First-principles data

Within r²SCAN, ZrCu$_{2}$Se$_{3}$ (C2/m) (remark: without LO-TO splitting) is found to have a highest phonon wavenumber at q = 0 (without LO–TO splitting) of 272 cm^-1.

Ge2 Sn1 Te2 Ti1 (P4mm) (uniaxially strained by -1.2% along [001]) was studied in LDA (remark: without LO-TO splitting), where its highest phonon wavenumber at q = 0 (without LO–TO splitting) equals 220 cm^-1.

ordered MgS$_{0.25}$Te$_{0.75}$ (R3m) was studied in PET-OMat-S (machine-learned potential) (remark: without LO-TO splitting), where its highest phonon wavenumber at q = 0 (without LO–TO splitting) equals 351 cm^-1.

Within r2SCAN+rVV10, AlGa$_{2}$B$_{2}$N$_{5}$ (Imm2) (under 6 GPa) (remark: without LO-TO splitting) is found to have a highest phonon wavenumber at q = 0 (without LO–TO splitting) of 1034 cm^-1.

Within LDA, SnCuAsTe (R3m) (remark: without LO-TO splitting) is found to have a highest phonon wavenumber at q = 0 (without LO–TO splitting) of 232 cm^-1.

Within PBEsol, ordered Ge$_{0.25}$Si$_{0.75}$ (I-42d) ([100] axis strained uniaxially by +3%) (remark: without LO-TO splitting) is found to have a highest phonon wavenumber at q = 0 (without LO–TO splitting) of 483 cm^-1. Experiment gives Ge0.25Si0.75 (diamond-type random alloy, Fd-3m) a highest zone-centre phonon of 502 cm⁻¹ (film, 300 K, Raman scattering).

Within r²SCAN, β-cristobalite silica (I-42d) (remark: without LO-TO splitting) is found to have a highest phonon wavenumber at q = 0 (without LO–TO splitting) of 1138 cm^-1. In experiments on SiO2 (rutile (stishovite), P42/mnm), the highest zone-centre phonon is 967 cm⁻¹ (Raman scattering).

Within PBEsol, AgK$_{3}$Rb$_{2}$O$_{2}$Te (Pmm2) ((100)-plane biaxial strain: +1%) (remark: without LO-TO splitting) is found to have a highest phonon wavenumber at q = 0 (without LO–TO splitting) of 527 cm^-1.

CuSrGe$_{3}$ (I4mm) was studied in MACE-MPA-0 (machine-learned potential) (remark: without LO-TO splitting), where its highest phonon wavenumber at q = 0 (without LO–TO splitting) equals 178 cm^-1.

RhCu2Al3 (P-3m1) was studied in HSE06 (remark: without LO-TO splitting), where its highest phonon wavenumber at q = 0 (without LO–TO splitting) equals 310 cm^-1.

Within PET-MAD-S 1.6+D3(BJ) (machine-learned potential), Al$_{2}$GaP$_{2}$Sb (I-4m2) (remark: without LO-TO splitting) is found to have a highest phonon wavenumber at q = 0 (without LO–TO splitting) of 416 cm^-1.

Rb$_{4}$HClBr$_{2}$ (P2/m) was studied in HSE06 (remark: without LO-TO splitting), where its highest phonon wavenumber at q = 0 (without LO–TO splitting) equals 448 cm^-1.

Within HSE06, Zn$_{2}$Ag$_{3}$La (P6/mmm) (remark: without LO-TO splitting) is found to have a highest phonon wavenumber at q = 0 (without LO–TO splitting) of 190 cm^-1.

Within PET-OMat-S (machine-learned potential), Al$_{2}$MgHf (P4/mmm) (remark: without LO-TO splitting) is found to have a highest phonon wavenumber at q = 0 (without LO–TO splitting) of 313 cm^-1.

Within PBEsol, AlNaRbCsH$_{6}$ (F-43m) ((001)-plane biaxial strain: +1%) (remark: without LO-TO splitting) is found to have a highest phonon wavenumber at q = 0 (without LO–TO splitting) of 1433 cm^-1.

titanium aluminide (P-6m2) was studied in LDA (remark: without LO-TO splitting), where its highest phonon wavenumber at q = 0 (without LO–TO splitting) equals 347 cm^-1.

Ba2ScO3 (Immm) (+0.75% uniaxial strain along [001]) was studied in MACE-MPA-0 (machine-learned potential) (remark: without LO-TO splitting), where its highest phonon wavenumber at q = 0 (without LO–TO splitting) equals 377 cm^-1.

vanadium disulfide (P6$_{3}$/mmc) was studied in rVV10 (remark: without LO-TO splitting), where its highest phonon wavenumber at q = 0 (without LO–TO splitting) equals 410 cm^-1. In experiments on VS2 (P-3m1), the highest zone-centre phonon is 390 cm⁻¹ (powder, 5 K, far-infrared absorption in a CsI pellet).

Within r2SCAN+D3(BJ), H2Hg2O3 (P-3m1) (remark: without LO-TO splitting) is found to have a highest phonon wavenumber at q = 0 (without LO–TO splitting) of 3748 cm^-1.

Within PET-OMAD-S (machine-learned potential), Ti2Hg (I4/mmm) (remark: without LO-TO splitting) is found to have a highest phonon wavenumber at q = 0 (without LO–TO splitting) of 256 cm^-1.

Within PBEsol, TiW$_{2}$C$_{2}$Si (Cm) (remark: without LO-TO splitting) is found to have a highest phonon wavenumber at q = 0 (without LO–TO splitting) of 666 cm^-1.

Within r²SCAN, Rh$_{5}$Ta (Cmmm) (remark: without LO-TO splitting) is found to have a highest phonon wavenumber at q = 0 (without LO–TO splitting) of 249 cm^-1.

GaPSe$_{4}$ (P-42c) (under 1.5 GPa) was studied in PET-OMat-S+D3(BJ) (machine-learned potential) (remark: without LO-TO splitting), where its highest phonon wavenumber at q = 0 (without LO–TO splitting) equals 429 cm^-1.

Within PET-OMat-S (machine-learned potential), Y4ZnGe3 (P4/mmm) (remark: without LO-TO splitting) is found to have a highest phonon wavenumber at q = 0 (without LO–TO splitting) of 199 cm^-1.

AgCuIn2Se4 (I-4) (at 4 GPa) was studied in PBEsol (remark: without LO-TO splitting), where its highest phonon wavenumber at q = 0 (without LO–TO splitting) equals 232 cm^-1.

cubic perovskite barium zirconate ([110], [001] shear strain component = +3%) was studied in SG4 (remark: without LO-TO splitting), where its highest phonon wavenumber at q = 0 (without LO–TO splitting) equals 513 cm^-1. When unstrained BaZrO3 (cubic perovskite, Pm-3m) is measured, the highest zone-centre phonon is 516 cm⁻¹ (single crystal, infrared reflectivity with Kramers-Kronig analysis).

Within HSE06, dinickel boride (I4/mcm) (under 8 GPa) (remark: without LO-TO splitting) is found to have a highest phonon wavenumber at q = 0 (without LO–TO splitting) of 489 cm^-1.

Within r²SCAN, HfMg$_{2}$O$_{4}$ (C2/m) ((100)-plane biaxial strain: -0.75%) (remark: without LO-TO splitting) is found to have a highest phonon wavenumber at q = 0 (without LO–TO splitting) of 741 cm^-1.

Within r²SCAN, HfCu$_{2}$P$_{2}$ (P-3m1) (remark: without LO-TO splitting) is found to have a highest phonon wavenumber at q = 0 (without LO–TO splitting) of 359 cm^-1.

Within vdW-DF-cx, OsOCl2 (Immm) (remark: without LO-TO splitting) is found to have a highest phonon wavenumber at q = 0 (without LO–TO splitting) of 885 cm^-1.

SnCuF$_{6}$ (P-1) was studied in HSE06 (remark: without LO-TO splitting), where its highest phonon wavenumber at q = 0 (without LO–TO splitting) equals 636 cm^-1.

CH$_{3}$Cl (Cmc2$_{1}$) (under 6 GPa) was studied in PBEsol+D3(BJ) (remark: without LO-TO splitting), where its highest phonon wavenumber at q = 0 (without LO–TO splitting) equals 3114 cm^-1.